Computed values

Crystal, Symmetry, Theory, Result, expt.
InGaSe2, P-3m1, PET-OMAD-S+D3(BJ) (machine-learned potential), volume per atom 25.2 A^3/atom, -
La2ZnTiO6, "Fm-3m, no. 225", HSE06 hybrid DFT, calculated band gap 3.94 eV, "La2ZnTiO6 (P21/c): band gap 3.9 eV (powder, diffuse reflectance)"
rutile HfO2, "P4_2/mnm, no. 136", DFT-LDA, G_Hill 109.0 GPa; Hill-averaged Young's modulus 284.6 GPa; elastic stiffness c44 108.4 GPa, "HfO2 (P21/c): shear modulus 109.2 GPa (powder, sonic resonance at room temperature); HfO2 (monoclinic, P21/c): Young's modulus 240 GPa (298 K)"
YIn3N4, "Pm-3m, no. 221", PET-OMAD-S (machine-learned potential), polycrystalline P-wave velocity 6.143 km/s; polycrystalline transverse sound velocity 3.597 km/s; Debye characteristic temperature from elastic data 503.5 K, -